First-principles data

Task: estimate the DFT-HSE06 result for the (111) surface of cubic BaF2 (space group Fm-3m) (10.9 Å film).
Answer: calculated minimum direct energy gap 7.780 eV
Experimentally, bulk BaF2 (Fm-3m) has a smallest direct gap of 11.0 eV (far-UV reflectance).

Q: What does PET-OMAD-S (machine-learned potential) give for CuPt-ordered In₀.₅Al₀.₅P(112̄0) surface (thickness t = 8.1 Å)?
A: The surface energy is 0.80 J/m2.